1. Cr2GaC (P6_3/mmc): r2SCAN volume 12 Å3/atom
2. Be2Si2AsP3 (C2): diffusion Monte Carlo on cohesion (with LDA's fixed nodes) DMC cohesive energy 4.04 eV/atom
3. CuAl3P2Se2 (P-4m2): r2SCAN+rVV10 shear modulus 39 GPa, Young modulus 101 GPa
4. Ba2LaReO6 (Fm-3m): r2SCAN incompressibility 138 GPa
5. SrRuSi (P4/nmm): derived from VASP (r2SCAN) and from the RPA on formation and cohesion (on r2SCAN's orbitals) ΔEf(RPA) − ΔEf(DFT) 0.12 eV/atom
6. Ti3MoN4 (Pm-3m): r2SCAN net magnetization 0.0 Bohr magnetons per atom
7. FeCo7 (Im-3m), double counting: fixed, bands: r2scan, kelvin: 600: r2SCAN+DMFT at 600 K with a fixed double counting magnetic-ion PDOS normalized to the total DOS at the poorer DMFT gap edge (0 when the gap is absent or determined by a wide band) 0.00 %
8. cubic Tl2O3: r2SCAN volume 15 Å3/atom [experimental value: volume 14.65 Å³/atom (diffraction)]
9. Y3Ni4As4 (Immm): r2SCAN incompressibility 125 GPa
10. FeSn2 (I4/mcm): r2SCAN+DMFT at 600 K with a fixed double counting magnetic-ion PDOS normalized to the total DOS at the poorer DMFT gap edge (0 when the gap is absent or determined by a wide band) 0.00 %
11. Mg2CdSe3 (Cc): G0W0 with the Wannier-Mott model (from r2SCAN) (remark: with the binding by the Wannier-Mott model) calculated Eg^opt (G0W0+BSE) 3.43 eV, lowest direct exciton energy (G0W0+BSE) 3.43 eV
12. Cu6I5Br(01-13) surface (P3m1): r2SCAN+rVV10 (remark: perhaps lowered by a distortion) surface energy per unit area 0.2 J/m²
13. Al4As3P (P-43m): r2SCAN+rVV10 incompressibility 81 GPa
14. Na6Zn(SO4)4·2H2O(001) surface (P-1): r2SCAN+rVV10 surface energy per unit area 0.4 J/m²
15. TaOs3 (Pm-3m): r2SCAN shear modulus 180 GPa, Young modulus 462 GPa
16. PdNb3S6 (P6_322): r2SCAN formation energy per atom -1.1 eV/atom
17. In3AlP4(331) surface (P-43m): r2SCAN (remark: may be polar) surface energy per unit area 1.0 J/m²
18. Mg3HgTe4 (P-43m): r2SCAN incompressibility 38 GPa
19. Heusler Ni2FeSi (Fm-3m): r2SCAN shear modulus 53 GPa, Young modulus 146 GPa
20. BeB2C2 (Pmmn): r2SCAN+rVV10 formation energy per atom -0.2 eV/atom
21. Ti2ZnGa (P4/mmm): PBEsol+DMFT at 600 K with a fixed double counting, paramagnetic paramagnetic DMFT band gap 0.0 eV, DMFT quasiparticle mass enhancement m*/mb 1.46, Sommerfeld constant per formula unit calculated within DMFT 13.4 mJ/(mol K²), maximum instantaneous local moment along a single axis (DMFT) 1.70 μ_B, largest dynamically screened local magnetic moment along a single axis in the paramagnetic phase (DMFT) 0.39 μ_B
22. fcc Hg (Fm-3m): r2SCAN volume 28 Å3/atom [experimental value: Hg (P21/c): volume 45.13 Å³/atom (diffraction)]
23. beta-CrPO4: HSE06 volume 10 Å3/atom [experimental value: CrPO4 (Imma): volume 11.74 Å³/atom (diffraction)]
24. Cu2CdSiTe2Se2 (C2): r2SCAN formation energy per atom -0.3 eV/atom
25. B1 SrSe: HSE06 calculated Eg 3.1 eV [experimental value: band gap 3.81 eV (NaCl structure, 2 K, indirect, X-Gamma)]
26. BaAg2MnV2O8 (P-3): the RPA on the spins' coupling (on r2SCAN+U's orbitals) (remark: too small to rank the orders) energy of antiparallel relative to parallel spins in the random phase approximation 0.0 meV per magnetic atom
27. BaSrBiSbO6 (R3): HSE06 calculated smallest valence-to-conduction band separation at the same k-point 4.04 eV, calculated density 7.12 g/cm³
28. Y2CSe (R-3m): r2SCAN net magnetization 0.0 Bohr magnetons per atom
29. Ba8Mn8O23 (Cm): r2SCAN+U shear modulus 52 GPa, Young modulus 132 GPa
30. BaSrAuN (R3m): r2SCAN formation energy per atom -0.7 eV/atom
31. L21 Co2CrAl(100) surface: r2SCAN surface energy per unit area 2.8 J/m²
32. Zr4Co4Si7(310) surface (I4/mmm), NSP calculation: r2SCAN surface energy per unit area 2.4 J/m²